Calculated properties

Within MACE-MPA-0 (machine-learned potential), Zr2Lu2O7 pyrochlore is found to have a lowest zone-center optical phonon frequency (negative if imaginary) of -37.88 cm⁻¹.
Al2GaPAs2 [P3m1] (+0.75% [0001] uniaxial strain) was studied in HSE06@PBE, where its calculated direct gap E_g,dir equals 2.000 eV.
Within r2SCAN, SnMnCu2Te4 [I-42m] is found to have a near-Fermi-level density of states (DOS, window half-width ≈ 0.2 eV) of 0.078 states/eV per atom, a near-E_F spin polarization of -1.25 % and a largest on-site spin moment of 4.332 Bohr magnetons.
YGaO3 [P3m1] was studied in PBEsol, where its crystal density equals 5.556 g/cm3, its mean distance to the closest neighbouring atom equals 1.998 Å, its lattice parameter a equals 3.383 Å, its c lattice constant equals 6.232 Å and its mean distance between the gallium site and the 7 closest atoms equals 2.370 Å.
Within PBE, cubic BiAgCs2Br6 is found to have a V/N of 38 Å³ per atom.
Within PBE+U, CoMnV2As2 [R3m] (-4.5% (11-20) biaxial strain) is found to have a V/N of 13 Å³ per atom.
Experimentally, SiO2 (P42/mnm) has an optical gap of 8.75 eV (single crystal, 290 K, optical absorption threshold). Within PBE, orthorhombic tridymite (SiO2) [C2221] is found to have a calculated direct gap E_g,dir of 5.495 eV.
Within PET-OMat-S+D3(BJ) (machine-learned potential), ordered W0.25Mo0.75S2 [P-6m2] (+2% (0001) biaxial strain) is found to have a V/N of 18 Å³ per atom.
When unstrained C (diamond, Fd-3m) is measured, the band gap is 5.5 eV. Within PBE0@PBE, lonsdaleite (C) (ε_biax = +1.6% in the (0001) plane, all other strains zero) is found to have a calculated band gap of 5.2 eV.
LaZn3Si2 [P6/mmm] (started as P63/mcm) was studied in rev-vdW-DF2 (remark: doubtful: it includes the strain energy of another functional's geometry), where its energy relative to the P6/mmm phase equals 4.42 meV per atom.
Sn2GaY2Sb [Amm2] was studied in PET-OMAD-S (machine-learned potential), where its formation energy equals -0.6 eV atom⁻¹.
Within HSE06, Ga3CdZn2Sc3O12 [Cm] is found to have a calculated band gap of 3.9 eV.
Experiment gives In0.5Ga0.5N (alloy, wurtzite, P63mc) a band gap of 1.75 eV (film, 295 K, optical absorption). Within HSE06@PBE, InGaN2 [R3m] (-3.6% biaxial strain in the (0001) plane, other dimensions held) is found to have a calculated direct gap E_g,dir of 1.232 eV.
WTa2Ge6 [C222] (at the lattice parameters of V2WGe6) was studied in RPBE, where its near-Fermi-level density of states (DOS, window half-width ≈ 0.2 eV) equals 0.298 states/eV per atom.
Measurements on unstrained CeO2 (Fm-3m) find a refractive index of 2.31 (at 589 nm). Measurements on unstrained CeO2 (fluorite, Fm-3m) find an electronic permittivity of 5.31. Within PBEsol, fluorite CeO2 (+1% (111) biaxial strain) is found to have a lowest zone-center optical phonon frequency (negative if imaginary) of 268.9 cm⁻¹, a one-third of the trace of the high-frequency dielectric tensor of 7.843, a zero-frequency electronic refractive index (directional average) of 2.801 and a birefringence n_∥ − n_⊥ relative to the optic axis of 0.044.
Within LDA, SnCa3Cl8 [P3m1] (remark: without LO-TO splitting) is found to have a maximum zone-center phonon frequency (no LO-TO splitting) of 296 cm⁻¹.
Within PBEsol, RhW [P-6m2] is found to have a bulk elastic modulus of 312 GPa.
Al6NbTi [C2/m] (-1% (100) biaxial strain) was studied in LDA, where its V/N equals 15 Å³ per atom.
Within MACE-MPA-0 (machine-learned potential), Si2CO6 [C2] (+1.2% [010] uniaxial strain) is found to have a strain energy per atom of 0.666 meV per atom and a longitudinal stress in uniaxial tension (+) or compression (−) of 1.658 GPa.
Within LDA, Ga4NSb3 [Amm2] is found to have a near-Fermi-level density of states (DOS, window half-width ≈ 0.2 eV) of 0.279 states/eV per atom.
Within r2SCAN+rVV10, GaAlNSb [P3m1] is found to have a V/N of 19 Å³ per atom.
Ba2LaTaO6 [R-3] was studied in GW (G₀W₀@PBE), where its calculated direct gap E_g,dir equals 5.083 eV.
As measured, Ni3Nb (Pmmn) has a = 4.25, b = 5.11, c = 4.54 Å (diffraction, on the paper's own axes). Ni3Nb [Pmmn] (+1.2% (010) biaxial strain) was studied in r2SCAN, where its lattice parameter a equals 4.267 Å, its b-axis length equals 5.019 Å, its c lattice constant equals 4.565 Å, its crystal density equals 9.138 g/cm3, its mean distance to the closest neighbouring atom equals 2.507 Å and its smallest first-neighbour distance of nickel equals 2.504 Å.
CaFe2PAs [I4mm] was studied in PBEsol, where its near-Fermi-level density of states (DOS, window half-width ≈ 0.2 eV) equals 0.470 states/eV per atom.
Within PBE, BiLi3 [P63/mmc] is found to have a lowest zone-center optical phonon frequency (negative if imaginary) of 38.93 cm⁻¹.
ordered Hf0.5Zr0.5TaSi2 [Pmm2] (+1% (001) biaxial strain) was studied in r2SCAN, where its V/N equals 17 Å³ per atom.
Within HSE06@PBE, SnGe2Te3 [Immm] is found to have a calculated band gap of 0.3 eV.
Within LDA, cubic perovskite PbCsF3 (+2% (001) biaxial strain) is found to have a calculated direct gap E_g,dir of 2.314 eV.
Within PBEsol, CaCl2 [Pnnm] (at the lattice parameters of CaBr2) is found to have a mean distance to the closest neighbouring atom of 2.804 Å and a mean distance between the chlorine site and the 3 closest atoms of 2.842 Å.
A two-dimensional crystal of Ba3SO6 was studied in GLLB-SC (remark: doubtful), where its directionally averaged hole effective mass (harmonic mean) equals 2.326 mₑ.
Within PBE, In3La [Pm-3m] (remark: doubtful) is found to have an average Fermi velocity of 5.912 10⁵ m/s.
Within r2SCAN, CoAg2Cu [Pmm2] (at 9 GPa) is found to have a calculated band gap of 0.0 eV.